| Compound | Symmetry | Case | experimental value | Theory | Result |
|---|---|---|---|---|---|
| YCl | - | two-dimensional structure, both in-plane lattice constants changed by -1.2% | - | PBE+SOC | mean density of states in a window of roughly ±0.2 eV centred on EF 1.452 states/eV per atom |
| RuBr3 | P63/mcm | -2.4% (0001) biaxial strain | - | PBE+D3(BJ) | mean density of states in a window of roughly ±0.2 eV centred on EF 0.719 states/eV per atom; strain energy per atom 4.322 meV atom⁻¹; ⟨σ∥⟩ (tension positive) -1.008 GPa |
| ZrTaCN | P3m1 | - | - | r2SCAN+D3(BJ)-ATM | mean density of states in a window of roughly ±0.2 eV centred on EF 0.678 states/eV per atom; average Fermi velocity 2.939 10⁵ m/s |
| SnMnCu2 | Cmcm | -0.75% (100) biaxial strain | unstrained SnMnCu2 (Heusler, Fm-3m): ordered moment = 4.1 μB (for Mn) | SCAN | mean density of states in a window of roughly ±0.2 eV centred on EF 0.400 states/eV per atom; DOS spin polarization near EF -34.99 %; maximum atom-resolved spin moment 3.907 Bohr magnetons |
| Co3PdGeSi3 | R3 | under biaxial strain of +2% in the (0001) plane, other dimensions fixed | - | vdW-DF-C09 | mean density of states in a window of roughly ±0.2 eV centred on EF 0.446 states/eV per atom |
| FeB | I41/amd | - | FeB (Pnma): ordered moment = 1.1 μB (for Fe, 4 K, magnetisation) | rev-vdW-DF2 | mean density of states in a window of roughly ±0.2 eV centred on EF 0.729 states/eV per atom; DOS spin polarization near EF -67.20 %; maximum atom-resolved spin moment 1.374 Bohr magnetons |
| Mo2NbV | P2/m | - | - | LDA | mean density of states in a window of roughly ±0.2 eV centred on EF 0.686 states/eV per atom; average Fermi velocity 5.513 10⁵ m/s |
| SnGe | I-4m2 | - | - | r²SCAN | mean density of states in a window of roughly ±0.2 eV centred on EF 0.406 states/eV per atom; average Fermi velocity 12.99 10⁵ m/s |